DFT results

formula; space group; theory; energy of formation [eV/atom]; measured
Sr₂SiAs₂F₂; P4̄m2, no. 115; r2SCAN+rVV10; -2.22; -
LiZnN; P4/nmm, no. 129; rev-vdW-DF2; -0.28; LiZnN (F-43m): formation enthalpy = -137 kJ/mol (powder, high-temperature oxide melt drop solution calorimetry)
SrHfN₂; P6₃/mmc, no. 194; r2SCAN+rVV10; -1.68; -
Hg₂O; P3₁21, no. 152; r2SCAN+rVV10; -0.29; -